{"compound": "MoSSe", "space_group": "P3m1, no. 156", "method": "optB88-vdW", "volume [Å³ per atom]": 19.8}
{"compound": "Ag2Au2PF", "space_group": "P4mm", "system": "at 10 GPa", "method": "r2SCAN", "volume [Å³ per atom]": 15.7}
{"compound": "TiTaS2Se2", "space_group": "P3m1, no. 156", "method": "PBE+D3(BJ)", "volume [Å³ per atom]": 20.0}
{"compound": "Zn4SSeTe2", "space_group": "Pm, no. 6", "system": "P = 0.5 GPa", "method": "Stillinger-Weber (force field)", "volume [Å³ per atom]": 24.8}
{"compound": "β-manganese(IV) oxide", "space_group": "P4_2/mnm, no. 136", "method": "MACE-MPA-0 (machine-learned potential)", "volume [Å³ per atom]": 9.8, "lab value": "volume = 9.21 Å³/atom (diffraction)"}
{"compound": "Sc3YB2N6", "space_group": "Cm", "method": "PBEsol", "volume [Å³ per atom]": 14.5}
{"compound": "LiNbO3-type magnesium metasilicate", "system": "uniaxial strain ε = -2.4% along [1-100]", "method": "MACE-MPA-0 (machine-learned potential)", "volume [Å³ per atom]": 8.6, "lab value": "unstrained MgSiO3 (Pbca): volume = 10.40 Å³/atom (diffraction)"}
{"compound": "Pt2Pd2Fe3Mn", "space_group": "P4mm, no. 99", "system": "uniaxial strain ε = -3.6% along [001]", "method": "PET-OMat-S (machine-learned potential)", "volume [Å³ per atom]": 14.1}